Computed values

WC predicts that Pd in Fm-3m has a bulk elastic modulus of 201 GPa. Experimentally, Pd (Fm-3m) has a bulk modulus of 189 GPa (fcc, 293 K, adiabatic).
HSE06@PBE gives In2GaAl3P6 in Cm, #8 a computed bandgap energy of 2.13 eV.
PBEsol gives Ti3PtSi4 in Pm, #6 (+1% uniaxial deformation along [001]) a volume per atom of 14.5 A^3/atom.
PET-OMAD-S (machine-learned potential) predicts that AlB6P7 in Fmm2, #42 (remark: doubtful: it includes the strain energy of another functional's geometry) has a formation energy per atom of 0.10 eV atom⁻¹.
PBE gives Ba2ZrHfO6 in P4/mmm a computed lowest direct band-gap energy E_dir of 3.485 eV.
WC predicts that B1 ZnO has a volume per atom of 9.7 A^3/atom. As measured, ZnO (P63mc) has a volume of 11.90 Å³/atom (293 K, diffraction).
PET-OMAD-S (machine-learned potential) gives LiPtO6Cl in P312, #149 a Voigt–Reuss–Hill shear modulus of 28.08 GPa, an E_Hill of 75.49 GPa, an elastic constant C11 of 271.5 GPa, an elastic constant C12 of 125.6 GPa, an elastic constant C13 of 19.36 GPa and an elastic constant C33 of 67.23 GPa.
HSE06@PBE predicts that a sheet of GeSe (+1.5% uniaxial strain along a shortest lattice vector) has a computed bandgap energy of 1.27 eV.
GFN1-xTB (tight binding) predicts that ordered Ta0.25Nb0.75SSe in P3m1, #156 (remark: doubtful: the average over energy may be far from the value at the Fermi level itself, and can even change the other way) has a DOS within ~0.4 eV of EF of 0.967 states/eV per atom.
r2SCAN predicts that HgZn3S3Te in Cm has an average electron effective mass of 0.13 m_e.
PBE predicts that SnSb in P4/mmm, #123 (-0.75% uniaxial deformation along [110]) has a lowest q = 0 optical phonon frequency ν_opt (minus sign if imaginary) of 20.84 cm⁻¹.
PBE gives AlTaO4 in P-4m2, #115 (pressurized to 8 GPa) (remark: doubtful) an average electron effective mass of 0.84 m_e.